Formula & Space group & Case & Functional & Calculated energy gap [eV] & observed \\
\hline
titanium molybdenum germanide (Ti₂MoGe₂) & P4/mbm & - & DFT (PBEsol) & 0.00 & - \\
LiMgBN2 & I-4m2 & - & r2SCANh & 3.66 & - \\
nickel tin bromide (NiSnBr₆) & P3̄1c & - & hybrid DFT (HSE06) & 2.93 & - \\
Mn3Nb6O11 & P-3m1 & - & hybrid DFT (HSE06) & 1.30 & - \\
alpha-cuprous tetrachloroaluminate & - & - & hybrid DFT (HSE06) & 4.49 & optical gap 4.39 eV (powder, diffuse reflectance) \\
NaSrLaF6 & P3 & - & DD-RSH-CAM with spin-orbit coupling & 13.15 & - \\
BLaO₅Si & P3₁21 & - & DD-RSH-CAM with spin-orbit coupling & 9.04 & - \\
magnesium zinc oxide (MgZn₄O₅) & Cmc2₁ & - & an optimally tuned hybrid with spin-orbit coupling & 4.10 & Zn0.8Mg0.2O (alloy, wurtzite, P63mc): optical gap 3.75 eV (film, 300 K, nominal composition, Mg fraction 0.1725 by EDX, Tauc plot of absorption) \\
AsBa₂Cl & R3̄m & - & hybrid DFT (HSE06) & 1.73 & - \\
Mg5ZnN4 & Pmmn & - & hybrid DFT (HSE06) & 2.06 & - \\
HfO₅Te & C2/c & start: r²SCAN & GW (G₀W₀@r2SCAN) & 4.73 & - \\
GeSTh & I4/mmm & - & r2SCAN+rVV10 & 0.00 & - \\